Simulation summary

PET-OMAD-S (machine-learned potential) predicts that Ba3Sr3As4P2 (space group P-62m) has a mean atomic volume of 31.5 Å³ per atom.

r2SCAN meta-GGA gives NiMoZrSi3 (space group No. 38) a mean atomic volume of 15.0 Å³ per atom.

DFT (PBEsol) gives AgAuYMg (space group No. 216) a mean atomic volume of 20.1 Å³ per atom.

DFT (PBEsol) predicts that Cd2MgS2Te (space group I-4m2) has a mean atomic volume of 26.8 Å³ per atom.

DFT (PBEsol) gives ordered Mg0.4Cd0.6S (space group No. 8) a mean atomic volume of 23.8 Å³ per atom.

r2SCAN+SOC predicts that Pt4V3Ta (space group No. 139) has a mean atomic volume of 14.5 Å³ per atom.

MACE-MPA-0 (machine-learned potential) predicts that Al9Ni2Sr (space group No. 191) has a mean atomic volume of 17.8 Å³ per atom.

r2SCAN meta-GGA gives PbHfO3 (space group R3m) a mean atomic volume of 14.4 Å³ per atom. Measurements on PbHfO3 (Pbam) find a volume of 13.97 Å³/atom (diffraction).

DFT (PBEsol) gives InBiO3 (space group No. 62) a mean atomic volume of 13.6 Å³ per atom. When it is measured, the volume is 13.99 Å³/atom (diffraction).

r2SCAN meta-GGA predicts that BaSrMg4Cu4 (space group Cmmm) has a mean atomic volume of 22.8 Å³ per atom.

HSE12 gives RuRh3Al4 (space group P4/mmm) a mean atomic volume of 13.0 Å³ per atom.

r2SCAN+D3(BJ) predicts that ordered Mg0.6Zn0.4Se (space group No. 119) (uniaxially strained by +3% along [110]) has a mean atomic volume of 24.6 Å³ per atom.

r2SCAN meta-GGA predicts that CuPt-ordered In0.5Ga0.5P has a mean atomic volume of 23.0 Å³ per atom.

GFN1-xTB (tight binding) gives BN (space group No. 42) a mean atomic volume of 9.3 Å³ per atom. In experiments on BN (F-43m), the volume is 5.91 Å³/atom (diffraction).

MS2 gives CuCo3 (space group No. 123) a mean atomic volume of 11.0 Å³ per atom.

DFT (PBEsol) gives YMgAl (space group P-62m) a mean atomic volume of 22.8 Å³ per atom.